Simulation summary

When Al₂GaN₃ (P-3m1) is calculated with PET-OMAD-S (machine-learned potential), the bulk modulus is 265 GPa.
We ran PBEsol on InAlN2 (P3m1) (+1.6% uniaxial strain along [1-100]) (remark: without LO-TO splitting) and found that its top optical phonon is 702 cm-1.
We ran r2SCAN on InAl2NP2 (I-4m2) and found that its volume is 18 Å³/atom.
In the lab, HfS2 (P-3m1) shows a band gap of 2.02 eV (300 K, transmittance and thermoreflectance). We ran QSGW on 1T-HfS2 (P-3m1) and found that its calculated band gap is 2.3 eV.
We ran PBEsol on Te2P2S (R-3m) and found that its mean electron mass is 0.09 m_e.
We ran r2SCAN on CuMnAs (P4/nmm) (-3% biaxial strain in the (001) plane) (remark: not the ground state; doubtful: it relaxed to a cell whose proportions differ from the given one's by over 8%) and found that its lowest optical phonon at the zone centre (negative if imaginary) is 65.78 cm⁻¹.
When LuTaP₂ (P6₃/mmc) is calculated with SevenNet-0 (machine-learned potential), the shear modulus (Hill average) is 21.62 GPa, the Young's modulus (Hill average) is 61.20 GPa, the elastic constant C11 is 142.4 GPa, the elastic constant C12 is 122.5 GPa, the elastic constant C13 is 112.9 GPa and the elastic constant C33 is 122.8 GPa.
We ran rev-vdW-DF2 on CaAuAg (Imma) (remark: doubtful: it includes the strain energy of another functional's geometry) and found that its energy of formation is -0.5 eV/atom.